Calculated properties

Zn2AuCu (space group P4/mmm) | MACE-MPA-0 (machine-learned potential) | average volume per atom 14.6 A^3/atom; vs experimental value: Zn2AuCu (Fm-3m): volume = 14.26 Å³/atom (diffraction)
SrTiF6 (space group R-3) | mBEEF (remark: doubtful) | CBM effective mass 5.85 m0
LuRu3B (space group Pm-3m), constrained to the HfRu3B lattice | DFT-PBEsol | density of states N(E) averaged over approximately EF ± 0.2 eV 1.326 states/eV per atom
MoAs (space group P-6m2), -2% uniaxial strain parallel to [0001] | optB86b-vdW | average volume per atom 16.1 A^3/atom
ZnAg6Al (space group P-6m2) | DFT-HSE06 | theoretical E_gap 0.00 eV
ScAuIn5 (space group P4/mmm) | DFT-r2SCAN | ΔHf -0.28 eV per atom
NaN3 (space group R-3m), started as R3m | DFT-PBEsol | total-energy difference E − E_R-3m 0.00 meV per atom
SrCu2O2 (space group I4_1/amd) | r²SCAN+D4 | theoretical E_gap 2.07 eV; vs experimental value: optical gap = 3.3 eV (tetragonal, direct, approximate)
Ti4SiGe3Te4 (space group I-42m) | MACE-MPA-0 (machine-learned potential) | incompressibility 81 GPa
Pd5PtGe3 (space group Amm2) | AM05 (remark: doubtful: it includes the strain energy of another functional's geometry) | excess enthalpy over a mechanical mixture of P-62m Pt2Ge and P-62m Pd2Ge -11.97 meV per atom
RuIr2Cu (space group P4/mmm) | DFT-HSE06 | elastic stiffness coefficient c13 207.3 GPa | elastic stiffness coefficient c33 368.6 GPa | elastic stiffness coefficient c44 183.0 GPa | Hill-averaged Poisson ratio 0.256 | longitudinal wave speed cL in a polycrystal 5.510 km s⁻¹ | transverse wave speed cT in a polycrystalline solid 3.155 km s⁻¹
Ti5MoCo4 (space group P4/mmm), -1.5% biaxial strain in the (110) plane | r²SCAN+rVV10 | density of states N(E) averaged over approximately EF ± 0.2 eV 0.934 states/eV per atom | E_strained − E_unstrained 5.249 meV per atom | average in-plane stress (tensile positive) -4.506 GPa
tetragonal YOF, +4.5% [110]/[001] shear strain | DFT-r2SCAN | E_strained − E_unstrained 3.079 meV per atom | shear stress σs 1.636 GPa
AlLa3Y2 (space group P4/mmm) | mBEEF | theoretical E_gap 0.00 eV
Mg2ZnSSe2 (space group P3m1) | r²SCAN+rVV10+SOC | ΔHf -1.29 eV per atom
InAl3PAs3 (space group Pmm2), at a pressure of 4 GPa | DFT-r2SCAN (remark: without LO-TO splitting) | highest optical phonon frequency at Γ 440 1/cm
Li2TlNO4 (space group I-42m) | DFT-r2SCAN | CBM effective mass 0.73 m0
Ru2O3 (space group C2/c) | SCAN (remark: doubtful: it includes the strain energy of another functional's geometry) | ΔHf -0.95 eV per atom
Hf2TaCN (space group R3m) | PET-MAD-S 1.6 (machine-learned potential) | frequency of the lowest Γ-point optical mode (negative values denote imaginary frequencies) 80.10 1/cm
MgSn2 (space group R-3m) | vdW-DF2 (remark: without LO-TO splitting) | highest optical phonon frequency at Γ 190 1/cm
Ba3FeBi2O9 (space group P-3m1), at 1.5 GPa | DFT-r2SCAN | net magnetization 0.30 μB/atom
Sc4Ti4Si3Ge (space group I4mm) | DFT-r2SCAN | average volume per atom 18.2 A^3/atom
rock-salt ZrC | DFT-HSE06 (remark: without LO-TO splitting) | highest optical phonon frequency at Γ 408 1/cm; vs experimental value: zone-centre TO phonon = 13 THz, or 434 cm⁻¹ (zone-centre optical mode, TO and LO not distinguished)
FeB-type HfSi (space group Pnma), +1.12% [010]/[100] shear strain | DFT-r2SCAN | density of states N(E) averaged over approximately EF ± 0.2 eV 0.205 states/eV per atom | E_strained − E_unstrained 1.011 meV per atom | shear stress σs 1.710 GPa
CsBrI2 (space group R-3m) | G0W0+BSE | binding energy E_bind of the lowest momentum-direct exciton 1.546 eV | energy of the first bright exciton 3.166 eV
Ba5Sr3Au4 (space group Cm) | DFT-r2SCAN | density of states N(E) averaged over approximately EF ± 0.4 eV 0.828 states/eV per atom | highest phonon frequency at q = 0 for the cell used in the calculation 103.1 1/cm
ScMo5 (space group P4/mmm) | DFT-r2SCAN | electrical resistivity at 300 K 14.2 uOhm cm
Zr2GaSb3 (space group P-4m2), +2.4% [100]/[001] shear strain | DFT-HSE06 | density of states N(E) averaged over approximately EF ± 0.2 eV 0.285 states/eV per atom | E_strained − E_unstrained 2.828 meV per atom | shear stress σs 1.676 GPa
LiSePS (space group Pm) | DFT-PBEsol | G_VRH 24.88 GPa | Young's modulus (Voigt–Reuss–Hill average) 60.71 GPa | Hill-averaged Poisson ratio 0.220 | longitudinal wave speed cL in a polycrystal 4.540 km s⁻¹ | transverse wave speed cT in a polycrystalline solid 2.720 km s⁻¹ | Debye temperature from elastic constants 339.5 K
Ba2AgAuO4 (space group C2/m), +3.38% [100]/[001] shear strain | DFT-HSE06 | frequency of the lowest Γ-point optical mode (negative values denote imaginary frequencies) 45.73 1/cm
Ba2Au3 (space group R-3m) | r²SCAN+SOC | ΔHf -0.77 eV per atom
Nb2PdSi2 (space group Immm), -1.5% uniaxial strain parallel to [100] | DFT-r2SCAN | average volume per atom 15.1 A^3/atom